Within r2SCAN, Sn substituting for Ti (site 2 of 2) in ZrTiN2 [Cmmm] (25% Sn) is found to have a lattice constant a of 8.977 Å, a lattice constant b of 12.73 Å, a lattice constant c of 3.158 Å, a mean distance from the doped site to its 6 nearest neighbours of 2.215 Å and a change in volume per atom of 3.749 %.
Within PBE, a Zn-for-Ga substitution (Zn<sub>Ga</sub>) in GaAlO<sub>3</sub> [R3c, rhombohedral] (1 in every 8 substituted) is found to have a lattice constant a of 4.944 Å, a lattice constant c of 13.36 Å, a mean distance from the doped site to its 6 nearest neighbours of 2.096 Å and a change in volume per atom of 0.452 %.
Within PBEsol, CoRuAl<sub>2</sub> [P4/mmm, tetragonal] is found to have a lattice constant a of 2.913 Å, a lattice constant c of 5.793 Å, a density of 7.226 g/cm³, a mean distance to the nearest neighbour of 2.505 Å and a shortest distance between two atoms of 2.492 Å.
Within PBE, an Au-for-Pt substitution (Au<sub>Pt</sub>) in HfPtSi<sub>2</sub> [Pmc2<sub>1</sub>, orthorhombic] (-1.2% biaxial strain in the (010) plane (indexed on the ordered cell), 25% Au doping) is found to have a lattice constant a of 3.120 Å, a lattice constant b of 6.953 Å, a lattice constant c of 6.082 Å, a mean distance from the doped site to its 6 nearest neighbours of 2.619 Å and a change in volume per atom of 0.756 %.
Within LDA, Nb substituting for Hf (4-fold site) in Hf2IrAgSn2 [R3m] (1 in 8) is found to have a lattice constant a of 4.445 Å, a lattice constant c of 21.74 Å, a mean distance from the doped site to its 4 nearest neighbours of 2.696 Å and a change in volume per atom of -0.335 %.
As measured, TiSi2 (Fddd) has a = 4.8, b = 8.27, c = 8.55 Å (quoted from Rosenkranz and Frommeyer, on the paper's own axes). Within PBEsol, C54 titanium disilicide is found to have a lattice constant a of 4.762 Å, a lattice constant b of 8.182 Å and a lattice constant c of 8.498 Å.
A Ta-for-Hf substitution (Ta<sub>Hf</sub>) (site 1 of 3) in Hf<sub>5</sub>Al<sub>2</sub>C<sub>3</sub> [R-3m, rhombohedral] (doped with 20% tantalum) was studied in PBE, where its lattice constant a equals 3.257 Å, its lattice constant c equals 50.57 Å, its mean distance from the doped site to its 6 nearest neighbours equals 2.280 Å and its change in volume per atom equals -2.660 %.
Within PBEsol, Si<sub>5</sub>C<sub>3</sub>Ge<sub>2</sub> [R3m, rhombohedral] is found to have a lattice constant a of 3.225 Å and a lattice constant c of 44.82 Å.
Within PBEsol, Ge<sub>5</sub>Si<sub>7</sub> [P1, triclinic] is found to have a lattice constant a of 3.920 Å, a lattice constant b of 6.777 Å and a lattice constant c of 10.35 Å.
ScGaAl<sub>2</sub>O<sub>6</sub> [Cm, monoclinic] was studied in PBEsol, where its lattice constant a equals 12.26 Å, its lattice constant b equals 3.041 Å, its lattice constant c equals 5.823 Å, its density equals 4.164 g/cm³, its mean distance to the nearest neighbour equals 1.841 Å and its mean distance from Sc to its 6 nearest neighbours equals 2.088 Å.
Sb substituting for Mo in WMoO2S2 [P-6m2] (under -1% of biaxial strain in the (0001) plane (on the ordered crystal's own axes), 1 in 4) was studied in PBE+D3(BJ), where its lattice constant a equals 2.939 Å, its lattice constant c equals 11.25 Å, its mean distance from the doped site to its 6 nearest neighbours equals 2.236 Å and its change in volume per atom equals -0.431 %.
Within PBEsol, Ga substituting for Sb (site 2 of 2) in Au3Sb4Sn2 [P-3m1] (25% Ga) is found to have a lattice constant a of 4.677 Å, a lattice constant c of 11.57 Å, a mean distance from the doped site to its 4 nearest neighbours of 2.807 Å and a change in volume per atom of -4.312 %.
Within r2SCAN, N substituting for S (next to 5 Zr) in HfZr3Si4S4 [I4mm] (1 in 8) is found to have a lattice constant a of 4.954 Å, a lattice constant c of 16.19 Å, a mean distance from the doped site to its 5 nearest neighbours of 2.527 Å and a change in volume per atom of -2.417 %.
Experimentally, MoS2 (P63/mmc) has a = 3.16, c = 12.29 Å (2H). 2H-molybdenum(IV) sulfide [P6<sub>3</sub>/mmc, hexagonal] was studied in PBE+D3(BJ), where its lattice constant a equals 3.148 Å and its lattice constant c equals 12.07 Å.
Within PBE+D3(BJ), ordered W<sub>0.75</sub>Mo<sub>0.25</sub>SeTe [Pmm2, orthorhombic] is found to have a lattice constant a of 3.388 Å, a lattice constant b of 13.36 Å and a lattice constant c of 5.854 Å.
Within PBE+D3(BJ), a Bi-for-Mo substitution (Bi<sub>Mo</sub>) (next to 6 Se) in MoSSe [P-6m2, hexagonal] (1 in every 8 substituted) is found to have a lattice constant a of 3.260 Å, a lattice constant c of 12.55 Å, a mean distance from the doped site to its 6 nearest neighbours of 2.788 Å and a change in volume per atom of 4.390 %.
An O-for-N substitution (O<sub>N</sub>) (next to 1 Ge and 2 Si) in ordered Ge<sub>0.5</sub>Si<sub>2.5</sub>N<sub>4</sub> [I-4, tetragonal] (1 in every 16 substituted) was studied in PBEsol, where its lattice constant a equals 6.513 Å, its lattice constant c equals 6.626 Å, its mean distance from the doped site to its 3 nearest neighbours equals 1.884 Å and its change in volume per atom equals 1.606 %.
ScRuB [P31m, trigonal] was studied in PBEsol, where its lattice constant a equals 6.409 Å and its lattice constant c equals 3.175 Å.
Measurements on MoC (phase not stated) find a density of 9159 kg/m³. molybdenum monocarbide [P6<sub>3</sub>/mmc, hexagonal] was studied in PBEsol, where its lattice constant a equals 2.886 Å, its lattice constant c equals 5.675 Å, its density equals 8.761 g/cm³, its mean distance to the nearest neighbour equals 2.188 Å and its shortest distance between two atoms equals 2.188 Å.
Within PBE, K3GaP2 [C2/c] is found to have a lattice constant a of 13.69 Å, a lattice constant b of 8.739 Å, a lattice constant c of 7.877 Å, a density of 1.824 g/cm³, a mean distance to the nearest neighbour of 2.745 Å and a β of the conventional cell of 105.8 °.
A Nb-for-Zr substitution (Nb<sub>Zr</sub>) (site 2 of 2) in ordered Hf<sub>0.25</sub>Zr<sub>0.75</sub>O<sub>2</sub> [Pmm2, orthorhombic] (1 in every 12 substituted) was studied in PBE, where its lattice constant a equals 3.616 Å, its lattice constant b equals 7.228 Å, its lattice constant c equals 5.273 Å, its mean distance from the doped site to its 4 nearest neighbours equals 2.004 Å and its change in volume per atom equals -0.206 %.
Within PBE, ordered TaAs<sub>0.5</sub>P<sub>0.5</sub> [Imm2, orthorhombic] is found to have a lattice constant a of 3.380 Å, a lattice constant b of 3.420 Å, a lattice constant c of 11.60 Å, a density of 11.59 g/cm³, a mean distance to the nearest neighbour of 2.560 Å and a shortest distance between two atoms of 2.530 Å.
Within r2SCAN, a vanadium-for-W substitution (site 1 of 2) in ordered W<sub>0.25</sub>Mo<sub>0.75</sub>N [Cm, monoclinic] (1 in every 4 substituted) is found to have a lattice constant a of 10.01 Å, a lattice constant b of 5.704 Å, a lattice constant c of 5.607 Å, a mean distance from the doped site to its 6 nearest neighbours of 2.141 Å and a change in volume per atom of -0.877 %.
In the lab, FeGa2S4 (P-3m1) shows a = 3.654, c = 12.056 Å (diffraction). FeGa2S4 [P-3m1] was studied in rev-vdW-DF2, where its lattice constant a equals 3.624 Å, its lattice constant c equals 12.22 Å, its density equals 3.865 g/cm³, its mean distance to the nearest neighbour equals 2.287 Å and its mean spacing of the layers equals 12.22 Å.
Experiment gives SiO2 (P42/mnm) a = 4.181, c = 2.667 Å (300 K, diffraction) and a density of 4.29 g/cm³ (stishovite (rutile structure), 298 K). stishovite (silicon(IV) oxide) was studied in r2SCAN, where its lattice constant a equals 4.185 Å, its lattice constant c equals 2.669 Å, its density equals 4.269 g/cm³, its mean distance to the nearest neighbour equals 1.760 Å and its mean distance from Si to its 6 nearest neighbours equals 1.777 Å.
ordered Mg<sub>0.8</sub>Zn<sub>0.2</sub>O [I4/m, tetragonal] was studied in PBEsol, where its lattice constant a equals 6.678 Å, its lattice constant c equals 4.221 Å, its density equals 4.280 g/cm³, its mean distance to the nearest neighbour equals 2.096 Å and its shortest distance between two atoms equals 2.092 Å.
Within r2SCAN, a S-for-N substitution (S<sub>N</sub>) (site 4 of 4) in alpha-trisilicon tetranitride (1 in every 16 substituted) is found to have a lattice constant a of 7.830 Å, a lattice constant c of 5.661 Å, a mean distance from the doped site to its 3 nearest neighbours of 2.168 Å and a change in volume per atom of 2.851 %.
Within r2SCAN, a vanadium-for-Ta substitution (site 1 of 5) in Ta<sub>5</sub>NbC<sub>3</sub> [Cm, monoclinic] (doped with 20% vanadium) is found to have a lattice constant a of 15.96 Å, a lattice constant b of 3.090 Å, a lattice constant c of 4.893 Å, a mean distance from the doped site to its 3 nearest neighbours of 2.082 Å and a change in volume per atom of -3.242 %.
ordered Cd<sub>0.2</sub>Zn<sub>0.8</sub>Se [I-4m2, tetragonal] was studied in PBE, where its lattice constant a equals 4.112 Å, its lattice constant c equals 29.29 Å, its density equals 5.157 g/cm³, its mean distance to the nearest neighbour equals 2.508 Å and its shortest distance between two atoms equals 2.488 Å.
A C-for-N substitution (C<sub>N</sub>) (site 2 of 3) in ordered Sc<sub>0.8</sub>In<sub>0.2</sub>N [R-3m, rhombohedral] (doped with 20% carbon) was studied in PBE, where its lattice constant a equals 3.231 Å, its lattice constant c equals 39.98 Å, its mean distance from the doped site to its 6 nearest neighbours equals 2.345 Å and its change in volume per atom equals 2.300 %.
Within PBEsol, PtSeTe [P3m1, trigonal] is found to have a lattice constant a of 3.913 Å and a lattice constant c of 4.914 Å.
ordered Ge<sub>1.5</sub>Si<sub>1.5</sub>N<sub>4</sub> [R3, rhombohedral] was studied in PBE, where its lattice constant a equals 9.445 Å and its lattice constant c equals 5.800 Å.